Computed values

1. Fe3Ga3Mn2 (Pmmm): DFT-r2SCAN heat of formation -0.1 eV/atom
2. Gd2Si2O7 (P-1): r2SCAN+U, at the ground state's structure estimated depth of the Ce³⁺ 5d level below the conduction band edge 0.49 eV
3. Al2O12W3 (Pbcn), spin polarisation off: DFT-r2SCAN atomic volume 15 Å3/atom
4. Ag6InSb (Pmm2): DFT-PBEsol atomic volume 18 Å3/atom
5. Al16BeNi7O32 (Cm): r2SCAN+U G-modulus 67 GPa, E 181 GPa
6. kagome FeSn (P6/mmm), (0001) surface: DFT-r2SCAN E_ads(O) from r2SCAN -0.602 eV
7. ZnBe2Se3 (Cc): the study of doping limits (r2SCAN, against HSE06's band edges) n-type doping limit (E_CBM − E_F) 0.76 eV, E_F − E_V at the p-type doping limit -0.58 eV, larger of the n-type and p-type doping limits 0.76 eV
8. AgLa3Sn3 (Cmcm): DFT-r2SCAN (remark: the magnetic order is undecided) maximum local moment m_max 0.12 Bohr magnetons, μ_0M 0.06 T
9. HfO2 (P42/nmc): r2SCAN+rVV10 atomic volume 11 Å3/atom; vs experiment: HfO2 (P21/c): volume 11.53 Å³/atom (diffraction)
10. Cd2S4Si (I-42m): DFT-HSE06 heat of formation -0.8 eV/atom
11. SO2 (Aea2): DFT-HSE06 computed minimum direct band gap 4.87 eV
12. Nb4O15Sr5 (P-3m1): r2SCAN+rVV10 heat of formation -3.3 eV/atom